compound  symmetry  case  experiment  method  mean atomic volume [Å³ per atom]
altaite (PbTe)  -  -  volume 33.36 Å³/atom (120 K, diffraction)  LDA  32.0
bcc Ca  -  -  Ca (Fm-3m): volume 43.93 Å³/atom (298 K, diffraction)  MEAM (force field)  43.0
tetragonal ScInN2  P-4m2  -  -  GGA-PBE  15.3
zinc-blende BP  F-43m  at p = 10 GPa  BP (F-43m) at ambient pressure: volume 11.68 Å³/atom (diffraction)  PET-OMAD-S (machine-learned potential)  10.9
rhombohedral AgCuSn  R3m  -  -  GGA-PBE  19.0
trigonal La3CdHg2  P-3m1  -  -  PET-MAD-S 1.6 (machine-learned potential)  29.8
cubic SrF2  Fm-3m  -  volume 15.54 Å³/atom (diffraction)  GGA-PBE  16.7
rhombohedral NaNbO3  R3c  -  volume 11.93 Å³/atom (84 K, diffraction)  GGA-PBEsol  12.0
NaCl-type BaS  -  -  volume 32.58 Å³/atom (diffraction)  rSCAN  33.3
tetragonal AgZn2  I4/mcm  -  -  GGA-PBE  17.2
cubic Y2TlAg  Fm-3m  -  -  GGA-PBEsol  24.7
zinc-blende ZnS  -  at p = 3 GPa  ZnS (F-43m) at ambient pressure: volume 19.84 Å³/atom (diffraction)  AM05  19.0
MgCdAg2  P4/mmm  -  MgCdAg2 (Fm-3m): volume 18.29 Å³/atom (diffraction)  GGA-PBEsol  17.9
brucite MgH2O2  P-3m1  +0.5% uniaxial strain along [11-20]  unstrained MgH2O2 (P-3m1): volume 8.20 Å³/atom (diffraction)  PBE+D3(BJ)  7.9
SrCd  Pm-3m  -  volume 32.07 Å³/atom (diffraction)  PBEsol+D3(BJ)  29.6
tetragonal AlBP2  P-4m2  ε_[100] = +2%, uniaxial  -  PBE+D3  16.0
rock-salt RbBr  Fm-3m  at p = 4.5 GPa  RbBr (Fm-3m) at ambient pressure: volume 40.65 Å³/atom (diffraction)  GGA-PBE  34.7
zinc-blende CdS  F-43m  -  volume 24.81 Å³/atom (diffraction)  revPBE+D3(BJ)  24.9
wurtzite CdSe  -  at p = 2 GPa  CdSe (P63mc) at ambient pressure: volume 28.05 Å³/atom (diffraction)  LDA  26.7
NaCl-type NaBr  -  ε_[001] = +2%, uniaxial  unstrained NaBr (Fm-3m): volume 26.64 Å³/atom (diffraction)  r²SCAN  26.4
Nowotny–Juza LiMgAs  -  at p = 20 GPa  -  GGA-PBEsol  15.2
tetragonal Cd2SSe  P-4m2  -0.8% isotropic strain within the (001) plane  -  GGA-PBE  27.5
trigonal SrMg2Sb2  P-3m1  +1% isotropic strain within the (0001) plane  unstrained SrMg2Sb2 (P-3m1): volume 29.96 Å³/atom (diffraction)  GGA-PBEsol  30.1
rock-salt LaSe  Fm-3m  +0.5% isotropic strain within the (001) plane  unstrained LaSe (Fm-3m): volume 27.60 Å³/atom (diffraction)  GGA-PBE  28.7
B2 CoAl  -  -0.8% isotropic strain within the (001) plane  -  EAM (force field)  13.1
monoclinic Ta3NbP4  C2  -  -  PET-OMAD-S (machine-learned potential)  15.5
Ba2RuTaO6  Fm-3m  -  -  GGA-PBEsol  13.0
CaAl2Si2-type BaCd2As2  -  -  -  optB88-vdW  28.8
tetragonal LaC2  I4/mmm  -  volume 16.95 Å³/atom (diffraction)  GGA-PBE  17.2
face-centered cubic Au  -  +2% isotropic strain within the (001) plane  unstrained Au (Fm-3m): volume 16.88 Å³/atom (293 K, diffraction)  PW91  18.1
hexagonal SrZn5  P6/mmm  -  SrZn5 (Pnma): volume 19.59 Å³/atom (diffraction)  PET-OMAD-S (machine-learned potential)  17.8
L12 LuAl3  -  -  -  GGA-PBE  18.3